With GGA-PBEsol, we obtain for CdHgTe2 (P3m1) (-3% uniaxial strain along [11-20]) a volume per atom of 33.9 Å³ per atom. With MS2, we obtain for a nanosheet of gallium selenide a hole effective mass (harmonic mean over directions) of 3.211 mₑ. With r²SCAN+D3(BJ), we obtain for W2SSe3 (Pmn21) (+5.4% shear strain between [100] and [010]) a mean distance to the closest neighbouring atom of 2.486 angstrom, a smallest first-neighbour distance of sulfur of 2.410 angstrom and a longest S bond length in the first coordination shell of 2.416 angstrom. Calculations on FeLa2NaO6 (R-3) (-1% equibiaxial strain in (11-20)) with GGA-PBEsol yield a c of 12.88 angstrom, a crystal density of 6.286 g/cm^3, a mean distance to the closest neighbouring atom of 1.980 angstrom, a smallest first-neighbour distance of sodium of 2.171 angstrom, a longest Na bond length in the first coordination shell of 2.198 angstrom and a (11-20) out-of-plane strain of 0.811 %. Calculations on LuLaS3 (P3m1) with GGA-PBE yield a volume per atom of 24.5 Å³ per atom. Calculations on ilmenite-type NaNbO3 (R-3) with PBE+D3(BJ)-ATM yield an elastic tensor component C33 of 99.47 GPa, an elastic tensor component C44 of 29.40 GPa, a Voigt-Reuss-Hill Poisson ratio ν_VRH of 0.290, a polycrystalline P-wave velocity of 5.730 km/s, a speed of sound (shear waves, polycrystal) of 3.115 km/s and a Debye temperature from elastic wave velocities of 441.4 K. Calculations on PdPtIr2Si4 (Pm) with GGA-PBEsol yield an average distance from the Pd site to its 10 nearest neighbors of 2.669 angstrom. Calculations on germanium monosulfide (Pnma) (same cell size and shape as GeSe) with rev-vdW-DF2 yield a K_0 of 12 GPa. Measurements on unstrained GeS (alpha-SnS type, Pnma) find a bulk modulus of 40.7 GPa. With GGA-PBEsol, we obtain for SnZnMn6C2 (P4/mmm) (under uniaxial strain of +2.4% in the [100] direction) an electronic DOS in a window of about ±0.2 eV centered on the Fermi energy of 0.840 states/eV per atom, a spin polarization near the Fermi level of -36.30 %, a highest spin moment of any atom of 1.670 Bohr magnetons, an elastic strain energy of 7.354 meV per atom and a uniaxial stress (+ tensile, − compressive) of 8.332 GPa. Calculations on YSc4N5 (C2/m) (-3% biaxial strain in the (010) plane) with GGA-PBE yield a lattice constant a of 10.47 angstrom, a unit-cell edge length b of 3.303 angstrom, a c of 7.742 angstrom, a crystal density of 4.828 g/cm^3, a mean distance to the closest neighbouring atom of 2.197 angstrom and a smallest first-neighbour distance of yttrium of 2.298 angstrom. With r²SCAN, we obtain for SnCsBrI2 perovskite (P4/mmm) (+1.5% equibiaxial strain in (001)) a (001) out-of-plane strain of -0.425 %. Calculations on TiZrSe4 (P2/m) (-1.2% equibiaxial strain in (100)) with PBE+D3(BJ) (remark: doubtful) yield an electronic DOS in a window of about ±0.2 eV centered on the Fermi energy of 0.232 states/eV per atom. Calculations on Ba2ZrTiO6 (P4mm) with SevenNet-0 (machine-learned potential) yield a K_0 of 132 GPa. With GGA-PBE, we obtain for SbFeO3 (R3c) a m_e* of 5.39 mₑ. Calculations on aluminum tantalate (P-4m2) with LDA yield a volume per atom of 9.5 Å³ per atom. When AlTaO4 (C2/m) is measured, the volume is 11.73 Å³/atom (diffraction). Calculations on Tl3Zn3Nd2 (Pmmm) (+0.8% equibiaxial strain in (010)) with GGA-PBE yield a magnetic moment per atom of 0.94 μB per atom.